DFT results

formula & space group & system & functional & result & measured \\
\hline
Li4Ti11B6O12 & P321 & - & PBEsol, at 300 K with vibrations & PBEsol volume at 300 K including vibrational effects 8.83 Å^3/atom & - \\
scheelite-type rubidium pertechnetate & - & - & DD-r2SCANH with spin-orbit coupling & calculated band-gap energy 7.0 eV & - \\
CsRbNa2O4 & No. 164 & temperature: 300 & PET-MAD, anharmonic (SCPH), static frequency at 300 K (on a structure that the potential relaxed and DFT didn't) & static frequency of the lowest Γ-point optical phonon at 300 K from SCPH with a machine-learned potential 51 cm-1 & - \\
moncheite (platinum ditelluride) & - & - & GGA-PBEsol & electron-phonon resistivity at 300 K 18 micro-ohm cm & - \\
PtMg2 & No. 140 & - & r²SCAN & formation enthalpy -0.7 eV per atom & formation enthalpy -195.6 kJ/mol (powder, 298 K, solution calorimetry in tin) \\
α-titanium nitride bromide & No. 59 & - & r2SCAN+D4 & volume per atom 18 Å^3/atom & volume 18.26 Å³/atom (diffraction) \\
Bi3Pd3Cs2 & No. 187 & wavelength: 633, thickness: 10 & r2SCAN+rVV10, from the optical spectrum & intraband plasma frequency 2.68 eV & - \\
Cd2PtLa & No. 63 & - & phonons alone in PBEsol, at 300 K & electron MFP at 300 K 8.4 nm & - \\